DFT results

| Crystal | Space group | System | Functional | Remark | Result | lab value |
|---|---|---|---|---|---|---|
| MoSSe | P-3m1 | - | GFN1-xTB (tight binding) | doubtful: it relaxed to a cell whose proportions differ from the given one's by over 8% | calculated direct band gap 1.258 eV | - |
| ZrHf2SiO8 | I-4m2 | - | revPBE | - | calculated E_gap 4.4 eV | - |
| ordered ZnS0.8Se0.2 | I-4m2 | - | r²SCAN+D3(BJ) | doubtful: it includes the strain energy of another functional's geometry | E_form -1.0 eV atom⁻¹ | - |
| RuMo | P-6m2 | - | PBEsol | - | electronic density of states near the Fermi level (within about 0.2 eV) 0.893 states/eV per atom; average Fermi velocity 5.106 10⁵ m/s | - |
| TiSO5 | Pnma | +0.8% equibiaxial strain in (001) | PET-OMAD-S (machine-learned potential) | - | V/N 14 Å3/atom | unstrained TiSO5 (Pnma): volume 12.95 Å³/atom (298 K, diffraction) |
| Cu2O | Pn-3m | +1% uniaxial strain along [110] | PBEsol | - | density 6.196 g/cm^3; mean nearest-neighbor separation 1.840 Å; minimum distance from O to its nearest neighbors 1.839 Å; d_max from O to its first coordination shell 1.840 Å; average lateral strain -0.494 % | unstrained Cu2O (Pn-3m): density 6 g/cm³ (293 to 298 K) |
| AgAl | R-3m | - | r2SCAN | - | V/N 16 Å3/atom | - |
| Ni3C | Pnma | - | MACE-MPA-0 (machine-learned potential) | - | V/N 9 Å3/atom | - |
| HfO2 | P4_2/nmc | +2.25% equibiaxial strain in (001) | PET-OMAD-S (machine-learned potential) | - | V/N 11 Å3/atom | unstrained HfO2 (P21/c): volume 11.53 Å³/atom (diffraction) |
| NbF5 | I4/m | - | r²SCAN+D3(BJ) | - | lowest optical phonon frequency at Γ (imaginary shown as negative) -129.5 cm^-1; average high-frequency dielectric constant 2.418; mean long-wavelength refractive index 1.555; Δn (n_e − n_o) -0.023 | - |
| β-LaSc3B4O12 | R32 | - | HSEsol | - | calculated E_gap 6.4 eV | - |
| CrAsPO7 | P2_1 | - | PBE+U | - | a-axis lattice constant 4.883 Å; unit-cell parameter b 8.161 Å; c-axis lattice parameter 7.114 Å; conventional unit cell angle β 104.9 deg | - |
| Ga2In4P3Sb3 | Cm | +1.6% equibiaxial strain in (001) | PBEsol | - | a-axis lattice constant 14.30 Å; unit-cell parameter b 4.347 Å; c-axis lattice parameter 12.01 Å; density 5.191 g/cm^3; mean nearest-neighbor separation 2.545 Å; minimum distance from Ga to its nearest neighbors 2.406 Å | - |
| MnTe | P6_3/mmc | - | revPBE | - | average Fermi velocity 3.416 10⁵ m/s; maximum local spin moment 3.705 μ_B | ordered moment 5 μB (NiAs type, for Mn) |
| ordered Sn0.25Ge0.5625Si0.1875 | P3m1 | - | PET-MAD-S 1.6 (machine-learned potential) | - | lowest optical phonon frequency at Γ (imaginary shown as negative) 24.25 cm^-1 | - |
| Al2Sc3YN6 | C2 | (001) in-plane biaxial strain of +2%, no out-of-plane cell relaxation | HSEsol | doubtful: the step to a band edge, which was taken from another method's bands, may not hold here | calculated E_gap 1.6 eV | - |
| ordered Cs0.5Li1.5S | P-3m1 | -2% equibiaxial strain in (0001) | r2SCAN | - | a-axis lattice constant 5.820 Å; density 1.869 g/cm^3; mean nearest-neighbor separation 2.491 Å; minimum distance from S to its nearest neighbors 2.223 Å; d_max from S to its first coordination shell 2.223 Å | - |
| SnGeBi4Se4Te4 | - | nanosheet | HSE06@PBE | doubtful: the step to a band edge, which was taken from another method's bands, may not hold here | calculated direct band gap 0.522 eV | - |
| Pt8GeSi7 | Pm | -1.2% biaxial strain in the (001) plane | vdW-DF-cx | - | electronic density of states near the Fermi level (within about 0.4 eV) 0.252 states/eV per atom | - |
| GaMn3N | Pm-3m | magnetic ordering: ferromagnetic | PBE | - | net spin moment 0.6 μ_B/atom | - |
| collapsed tetragonal Fe2CaAs2 | I4/mmm | (110) in-plane biaxial strain of -2.4%, no out-of-plane cell relaxation | PBEsol | - | lowest optical phonon frequency at Γ (imaginary shown as negative) 162.4 cm^-1 | - |
| ZnPtTi2 | P4/mmm | - | PBE | - | E_form -0.5 eV atom⁻¹ | - |
| BiOBr | Pnma | (001) in-plane biaxial strain of +2.25%, no out-of-plane cell relaxation | r²SCAN+D4 | - | effective mass of electrons 0.62 m_0 | - |
| WS2 | - | nanosheet, under an in-plane biaxial strain of +3% | PBEsol | - | ionization energy 5.6 eV | - |